RuGa3 (No. 136) (temperature: 300, doping: 20) was studied in scattering in proportion to the density of states in r2SCAN with spin-orbit coupling, where its S (n-type, 10²⁰ cm⁻³, 300 K, τ ∝ 1/DOS) equals -77 uV/K and its Seebeck coefficient at room temperature and a hole concentration of 10²⁰ cm⁻³ (scattering rate proportional to the DOS) equals 66 uV/K.
Li2MnN2 (No. 72) was studied in HSE, where its calculated minimum direct band gap equals 2.14 eV.
La6TaO12 (No. 148) was studied in r²SCAN, where its highest magnetic moment on any atom equals 0.15 Bohr magnetons, its net magnetization equals 0.04 T, its abs(P(E_F)) equals 99 % and its lowest energy among non-FM spin configurations, referenced to FM equals 11 meV per magnetic atom.
CaSmAlO4 (No. 107) was studied in HSE (remark: 4f moments left out), where its total magnetic moment per atom equals 0.0 μ_B/atom.
Within r2SCAN+rVV10, a neutral antimony vacancy defect in CuSbS3 (No. 148) is found to have a vacancy-induced change in total magnetic moment of 1 Bohr magnetons.
Within HSE, Pb2PtO4 (No. 55) is found to have a calculated energy gap of 1.1 eV.
Within r²SCAN, LaMgCu2 (P63/mmc) is found to have a mean atomic volume of 21 Å^3/atom.
ZrNiSn (No. 186) was studied in r²SCAN, where its formation energy from the elements equals -0.6 eV/atom.
Within HSE, Ca16N8SeF7 (No. 2) is found to have a mean atomic volume of 16 Å^3/atom.
Ca7AlMo8O32 (P1) was studied in r2SCANh (remark: the magnetic order is undecided), where its highest magnetic moment on any atom equals 0.40 Bohr magnetons and its net magnetization equals 0.02 T.
Within r2SCAN+rVV10, CaZn2 (Imma) is found to have a theoretical density of 4.66 g/cm^3, a ΔE vs. competing phases of -34 meV/atom, a crystal binding energy relative to isolated atoms of 2.17 eV/atom and an electronic density of states at the Fermi level N(E_F) of 0.46 per eV per atom.
Within r2SCAN+rVV10, GeSi2S6 (No. 15) is found to have a donor level depth E_C − E_D (hydrogenic model) of 157.0 meV, an effective donor Bohr radius a_D of 5.8 angstrom and an effective static dielectric constant seen by a point charge of 8.0.
A dilute F solute in Ga2Hf5N3 (No. 166) was studied in r²SCAN, where its E_sol(F_N) equals -2.01 eV, its N-site substitutional solution enthalpy of F at solute saturation equals 2.92 eV and its relaxation volume of F on the N site equals 4.5 Å^3.
N on O's site in Ba2Y2O5 (C2/m) was studied in the study of a defect (r2SCAN, against HSE06's band edges), where its E_f(defect) at E_F = (E_V + E_C)/2 for the most favorable chemical potentials equals 1.61 eV.
Within r2SCAN+rVV10, CsAgTe (No. 51) is found to have a total magnetic moment per atom of 0.0 μ_B/atom.
NiRh4Ge2 (No. 166) was studied in r²SCAN, where its formation energy from the elements equals -0.4 eV/atom.
Sm5Tl4 (No. 193) was studied in r²SCAN, where its bulk modulus B_0 equals 55 GPa.
Ni8Si2P (112) (No. 12) (NSP calculation) was studied in r²SCAN, where its work function equals 4.9 eV.
Within r²SCAN, SrTa2O3(PO4)2 (No. 166) is found to have a total magnetic moment per atom of 0.0 μ_B/atom.
Mercury incorporated on the indium sublattice in In4GeS4 (No. 205) was studied in the study of a defect (r2SCAN, against HSE06's band edges, with one trapped carrier's self-interaction removed), where its E_f(defect) at E_F = (E_V + E_C)/2 for the most favorable chemical potentials equals 1.26 eV.
Within r²SCAN, La3BiTe2 (Cmmm) is found to have a rigidity modulus of 29 GPa and a Young's modulus of elasticity of 73 GPa.
Within r²SCAN, CaSc2O4 (No. 63) is found to have a mean atomic volume of 12 Å^3/atom. In experiments on CaSc2O4 (Pnma), the volume is 12.20 Å³/atom (diffraction).
Y32Si45 (No. 35) (NSP calculation) was studied in r²SCAN, where its formation energy from the elements equals -0.8 eV/atom.
chalcopyrite ZnGeSb2 was studied in r²SCAN, where its rigidity modulus equals 32 GPa and its Young's modulus of elasticity equals 80 GPa.
TbDy2Pd (031) (No. 62) was studied in r²SCAN, where its work function equals 3.3 eV.
CuGa2AsTe2 (I-4m2) was studied in HSE, where its calculated minimum direct band gap equals 0.86 eV, its theoretical density equals 5.68 g/cm^3 and its ΔE vs. competing phases equals 18 meV/atom.
Sc2OsCd (No. 225) was studied in r²SCAN, where its theoretical density equals 8.81 g/cm^3, its ΔE vs. competing phases equals 110 meV/atom, its crystal binding energy relative to isolated atoms equals 4.69 eV/atom and its electronic density of states at the Fermi level N(E_F) equals 0.44 per eV per atom.
Within r²SCAN, PrOs2P2 (P3221) (remark: 4f moments left out) is found to have a total magnetic moment per atom of 0.0 μ_B/atom.
beta-CuGaO2 (100) was studied in HSE06, as a correction to r2SCAN+rVV10, where its ionization energy I from DFT-HSE06 equals 6.17 eV and its hybrid-functional (HSE06) electron affinity at the most stable facet equals 4.76 eV.
Within r²SCAN, ZnTe (F-43m) is found to have a r2SCAN electronic dielectric constant of 7.82. Measurements on ZnTe (F-43m) find an electronic permittivity of 7.3 (optical dielectric constant).
A neutral nitrogen vacancy defect in HfTi2N (No. 65) (N-rich) was studied in r²SCAN, where its formation energy E_f equals 4.6 eV.
Within r2SCAN+rVV10, the (0001) surface of Cu2Zn (P-3m1) is found to have a γ_surf of 1.5 J m-2.